DFT results

## Sc2Rh4TlAl (space group P4/mmm)
MACE-MPA-0 (machine-learned potential) results
remark: without LO-TO splitting
highest zone-center phonon: 287 cm⁻¹

## tetragonal CsO2, biaxial ε∥ = +2.4%, (001) plane
optB88-vdW results
remark: without LO-TO splitting
highest zone-center phonon: 1113 cm⁻¹
experiment: unstrained CsO2 (I4/mmm): highest zone-centre phonon = 1137 cm⁻¹ (300 K, Raman)